## zinc-blende indium phosphide
GLLB-SC results
calculated bandgap: 1.5 eV
experiment: band gap 1.35 eV (300 K)

## MgZnO2 (space group P3m1), -1% biaxial strain in the (0001) plane
PBE+D3(BJ) results
calculated bandgap: 1.8 eV
experiment: Mg0.5Zn0.5O (alloy): band gap 4.5 eV (film, metastable solid solution)

## RbO$_{3}$F (space group R3m)
HSE06@PBE results
calculated bandgap: 5.0 eV

## zinc-blende cadmium telluride (space group F$\bar{4}$3m), -1.5% biaxial strain in the (110) plane
GW (G0W0@PBEsol) results
calculated bandgap: 1.3 eV
experiment: unstrained CdTe (zinc blende, F-43m): band gap 1.5 eV

## magnesium oxide (MgO) (space group Fm$\bar{3}$m)
GW (G0W0@PBE) results
calculated bandgap: 7.2 eV
experiment: band gap 7.83 eV (rock salt)

## cadmium diarsenide (CdAs$_{2}$) (space group I4$_{1}$22), -2.4% biaxial strain in the (001) plane, other dimensions held
RPBE results
remark: doubtful: the gap is so narrow that the bands may be crossed or inverted
calculated bandgap: 0.1 eV
experiment: unstrained CdAs2 (I4122): band gap 1.0 eV (approximate value, crystalline)

## CaMg$_{2}$As$_{2}$ (space group P$\bar{3}$m1), at 3 GPa
HSE06@PBE results
calculated bandgap: 1.9 eV

## zinc-blende gallium arsenide (space group F$\bar{4}$3m)
GGA-PBE results
calculated bandgap: 0.2 eV
experiment: band gap 1.42 eV (300 K, bulk)

## pyrite-type RuS2 (space group Pa-3)
GW (G0W0@PBE) results
calculated bandgap: 0.5 eV
experiment: band gap 1.3 eV

## InAlP$_{2}$ (space group P$\bar{4}$m2), on the lattice of GaAlP2
LDA results
calculated bandgap: 1.2 eV
experiment: In0.5Al0.5P (zincblende random alloy, F-43m): smallest direct gap 2.6 eV (film, low-temperature optical absorption)

## Pt (space group Fm-3m), at 5 GPa
LDA results
calculated bandgap: 0.0 eV
experiment: Pt (Fm-3m) at ambient pressure: band gap 0 eV (a metal, no gap)

## HfTaTi$_{2}$N$_{4}$ (space group I$\bar{4}$m2)
GGA-PBEsol results
calculated bandgap: 0.0 eV

## NiAl$_{2}$ (space group Cmcm)
GGA-PBE results
calculated bandgap: 0.0 eV

## spinel magnesium orthosilicate
GGA-PBEsol results
calculated bandgap: 4.9 eV
experiment: Mg2SiO4 (Pnma): optical gap 8.4 eV (optical absorption and reflectivity)

## rock-salt cesium fluoride (space group Fm$\bar{3}$m)
LDA results
calculated bandgap: 5.5 eV
experiment: band gap 10.0 eV

## CuAu-ordered InGaP$_{2}$ (space group P$\bar{4}$m2), -1% biaxial strain in the (001) plane
GW (G0W0@PBE) results
calculated bandgap: 1.7 eV
experiment: unstrained InGaP2 (phase not stated): band gap 1.86 eV (lattice-matched to GaAs; varies with ordering)

## copper scandium oxide (CuScO$_{2}$) (space group R$\bar{3}$m)
GGA-PBEsol results
calculated bandgap: 1.0 eV
experiment: CuScO2 (phase not stated): band gap 3.5 eV

## B1 sodium fluoride
GGA-PBE results
calculated bandgap: 6.2 eV
experiment: band gap 11.6 eV (NaCl structure)

## rutile ZnF2 (space group P42/mnm), +3% biaxial strain in the (001) plane
HSE06@PBE results
calculated bandgap: 6.0 eV
experiment: unstrained ZnF2 (P42/mnm): band gap 7.0 eV

## fluorite-type lanthanum dihydride (space group Fm$\bar{3}$m), +0.5% biaxial strain in the (001) plane
GGA-PBE results
calculated bandgap: 0.0 eV
experiment: unstrained LaH2 (Fm-3m): band gap 0 eV (metallic, no gap)

## potassium tetrabromopalladate(II) (K$_{2}$PdBr$_{4}$) (space group P4/mmm), +3% uniaxial strain along [001], other dimensions held
PBEsol0 results
calculated bandgap: 3.2 eV
experiment: unstrained K2PdBr4 (P4/mmm): optical gap 1.82 eV (single crystal, 8 K, optical absorption)

## Ge2Si (space group I41/amd)
HSE06@PBE results
calculated bandgap: 1.0 eV

## CsCl-type ScAu
LDA+SOC results
calculated bandgap: 0.0 eV
experiment: band gap 0 eV (CsCl type, a metal, no gap)

## ferroelectric sodium nitrite
LDA results
calculated bandgap: 2.3 eV
experiment: optical gap 3.14 eV (293 K)